Within r2SCAN, Al₈N₃As₄Sb (P3m1) is found to have an atomic volume of 18.4 A^3/atom.

Within PBEsol, SrCaFeGeO₆ (F4̄3m) is found to have an atomic volume of 10.8 A^3/atom.

Within r2SCAN, CaPb2Te3 (C2/m) is found to have an atomic volume of 34.3 A^3/atom.

Within PBEsol, HgCd₆S₃Se₄ (R3m) is found to have an atomic volume of 21.3 A^3/atom.

C₆H₄N₂O₄ (P2₁/c) was studied in LDA, where its atomic volume equals 9.5 A^3/atom. Experimentally, it has a volume of 10.37 Å³/atom (90 K, diffraction).

Within PET-MAD-S 1.6 (machine-learned potential), Zr₃ZnN₂ (P6₃/mmc) is found to have an atomic volume of 14.7 A^3/atom.

thoreaulite (Ta₂SnO₆) (-3% biaxial strain in the (010) plane) was studied in HSE06, where its atomic volume equals 12.5 A^3/atom. Measurements on unstrained Ta2SnO6 (Cc) find a volume of 12.85 Å³/atom (diffraction).

Within MS2, GeSi₅ (P2/c) is found to have an atomic volume of 20.4 A^3/atom.